Calculated properties

formula	symmetry	method	cell volume per atom [A^3/atom]	experiment
SrZnO2 (strontium zincate)	P4/mmm, No. 123	PET-OMat-S (machine-learned potential)	14	SrZnO2 (Pnma): volume 13.90 Å³/atom (diffraction)